Computed values

Calculations on cubic Cu in Fm-3m ((001) plane strained biaxially by +1%) with PET-OMAD-S (machine-learned potential) yield an atomic volume of 11.4 Å³/atom. Experimentally, unstrained Cu (Fm-3m) has a volume of 11.50 Å³/atom (diffraction). Calculations on cubic Al4SbAs3 in P-43m ((001) plane strained biaxially by +0.75%) with PET-OMAD-S+D3(BJ) (machine-learned potential) yield an atomic volume of 23.8 Å³/atom. With DFT-PBE, we obtain for trigonal GeSi3 in P3m1 an atomic volume of 21.1 Å³/atom. Calculations on tetragonal SnSi2Ge3 in I-4m2 with DFT-r2SCAN yield an atomic volume of 23.6 Å³/atom. Calculations on cubic Sn3SiGe4 in P-43m ((001) plane strained biaxially by -2.4%) with GFN1-xTB (tight binding) yield an atomic volume of 26.1 Å³/atom. With PET-OMat-S (machine-learned potential), we obtain for Co2Ge in Pnma an atomic volume of 11.6 Å³/atom. Calculations on rhombohedral Zn2AsBr in R-3m with DFT-PBE yield an atomic volume of 21.2 Å³/atom. Calculations on cubic BaTaO3 in Pm-3m with DFT-r2SCAN yield an atomic volume of 13.7 Å³/atom. With PET-OMAD-S (machine-learned potential), we obtain for YScSi2O7 in C2 an atomic volume of 12.1 Å³/atom. With DFT-PBEsol, we obtain for Zr2PtNi in Amm2 an atomic volume of 17.6 Å³/atom. Calculations on monoclinic HfNb5 in P2/m with PET-OMat-S (machine-learned potential) yield an atomic volume of 18.9 Å³/atom. With MACE-MPA-0 (machine-learned potential), we obtain for orthorhombic TiMo in Cmmm (+3% strain applied along the [001] axis) an atomic volume of 16.1 Å³/atom. With DFT-r2SCAN, we obtain for half-Heusler LiMgP in F-43m (+0.5% uniaxial strain along [110]) an atomic volume of 17.9 Å³/atom. Calculations on NiPt in P3m1 (spins ferromagnetic) with DFT-PBE yield an atomic volume of 13.6 Å³/atom. Calculations on tetragonal LaAgTa2O7 in I-4m2 (-2% strain applied along the [110] axis) with DFT-PBE yield an atomic volume of 15.1 Å³/atom. Calculations on rhombohedral LiNb2AgO6 in R32 with PET-OMat-S (machine-learned potential) yield an atomic volume of 11.9 Å³/atom. Calculations on rhombohedral Al2NP in R3m with DFT-PBEsol yield an atomic volume of 15.0 Å³/atom. With r²SCAN+D3(BJ), we obtain for tetragonal BaCuSeF in P4/nmm an atomic volume of 20.1 Å³/atom. Calculations on HfSe2 in I41/amd with DFT-PBEsol yield an atomic volume of 25.2 Å³/atom. With DFT-PBEsol, we obtain for trigonal HgZn2SeTe2 in P3m1 (pressurized to 6 GPa) an atomic volume of 25.6 Å³/atom. With PET-OMAD-S (machine-learned potential), we obtain for rhombohedral Si5CGe4 in R3m (+1% strain applied along the [1-100] axis) an atomic volume of 19.0 Å³/atom. With DFT-PBEsol, we obtain for monoclinic Ta4Nb2N3 in Cm an atomic volume of 13.1 Å³/atom. Calculations on cubic Zr2SiN4 in Fd-3m with MACE-MPA-0 (machine-learned potential) yield an atomic volume of 11.9 Å³/atom. Calculations on cubic ZrB12 in Fm-3m with DFT-PBEsol yield an atomic volume of 7.7 Å³/atom. As measured, it has a volume of 7.81 Å³/atom (140 K, diffraction).